Calculated properties

* TlGaSeTe in P4mm, at 4 GPa: PET-OMAD-S (machine-learned potential) cell volume per atom 22.8 Å^3/atom
* Ta3W3C5 in Cm: r²SCAN cell volume per atom 11.4 Å^3/atom
* HfNiSi4 in R-3m, rhombohedral: GGA-PBEsol cell volume per atom 15.2 Å^3/atom
* InGaAl2P4 in Pm, monoclinic, uniaxial [010] strain of -0.75%: GGA-PBEsol cell volume per atom 21.4 Å^3/atom
* Zr2GeSiO8 in C2/m, monoclinic: r²SCAN cell volume per atom 10.7 Å^3/atom
* MgCu2-type SrAl2 in Fd-3m, cubic: PET-OMat-S (machine-learned potential) cell volume per atom 23.7 Å^3/atom
* PtNiSi2 in Pmc2_1, orthorhombic: CHGNet 0.3.0 (machine-learned potential) cell volume per atom 13.7 Å^3/atom
* InGa3As4 in P-4m2, tetragonal: SCAN cell volume per atom 24.0 Å^3/atom
* W3Mn in Pm-3n, cubic: MACE-MPA-0 (machine-learned potential) cell volume per atom 14.8 Å^3/atom
* Ba3ZrTi2O9 in P-3m1, trigonal: PW91 cell volume per atom 13.8 Å^3/atom
* Y2InSn5 in I4/mmm, tetragonal: GGA-PBE cell volume per atom 26.2 Å^3/atom
* TbAg2Ga in Fm-3m, cubic: GGA-PBEsol cell volume per atom 19.1 Å^3/atom
* HfTaAlC in P-6m2: GGA-PBE cell volume per atom 15.4 Å^3/atom
* Tl3AsSe3 in R3m, +2% biaxial strain in the (10-10) plane: DFT-LDA cell volume per atom 26.8 Å^3/atom [experiment: unstrained Tl3AsSe3 (R3m): volume = 28.50 Å³/atom (diffraction)]
* In2GaAlN4 in P3m1, trigonal: GGA-PBE cell volume per atom 13.6 Å^3/atom
* Nb2W3 in Fmmm, orthorhombic, (001) in-plane biaxial strain of +1.5%: PET-MAD-S 1.6 (machine-learned potential) cell volume per atom 17.0 Å^3/atom
* Hf2SnGeO8 in P2/m, monoclinic: GGA-PBEsol cell volume per atom 11.6 Å^3/atom
* Cs2HfCl3Br3 in R3m, at 3 GPa: r²SCAN cell volume per atom 29.6 Å^3/atom
* C15 ZrMo2 in Fd-3m, cubic, (001) in-plane biaxial strain of -0.8%: EAM (force field) cell volume per atom 17.9 Å^3/atom [experiment: unstrained ZrMo2 (Fd-3m): volume = 18.15 Å³/atom (diffraction)]
* Al4P2BiSb in Pmm2, orthorhombic, uniaxial [010] strain of -2.4%: GGA-PBEsol cell volume per atom 24.7 Å^3/atom
* NaN3 in C2/m, at 6 GPa: GGA-PBEsol cell volume per atom 11.7 Å^3/atom
* Ni2PtCuAl2 in P-4m2, tetragonal, under an applied pressure of 5 GPa: r²SCAN cell volume per atom 14.6 Å^3/atom
* CdHgSSe in P3m1, trigonal, (0001) in-plane biaxial strain of -2%: GGA-PBEsol cell volume per atom 26.3 Å^3/atom
* zirconium oxide in Pnma, orthorhombic: rigid-ion Morse (force field) cell volume per atom 22.0 Å^3/atom [experiment: ZrO2 (P21/c): volume = 11.88 Å³/atom (diffraction)]
* HfTiO4 in R-3m, at 20 GPa: GGA-PBEsol cell volume per atom 9.2 Å^3/atom
* Ga2NP in P3m1, trigonal: MACE-MPA-0 (machine-learned potential) cell volume per atom 16.1 Å^3/atom
* InGaAl3P5 in Imm2, orthorhombic, (010) in-plane biaxial strain of +1.2%: PET-OMat-S (machine-learned potential) cell volume per atom 22.3 Å^3/atom
* manganese distannide in I4/mcm, tetragonal, uniaxial [100] strain of +1%: GGA-PBE cell volume per atom 19.9 Å^3/atom [experiment: unstrained MnSn2 (I4/mcm): volume = 19.94 Å³/atom (157 K, diffraction)]
* tungsten(VI) sulfide in P4/nmm, tetragonal, under an applied pressure of 1 GPa: PBE+D3(BJ) cell volume per atom 27.3 Å^3/atom
* LiNiGa2 in Fm-3m, cubic: MACE-MPA-0 (machine-learned potential) cell volume per atom 12.9 Å^3/atom
* Sn2Ge3Si3 in Cm, monoclinic: PET-OMat-S (machine-learned potential) cell volume per atom 25.2 Å^3/atom
* NbZrO4 in P4/mmm, tetragonal, uniaxial [110] strain of +1.2%: GGA-PBEsol cell volume per atom 10.5 Å^3/atom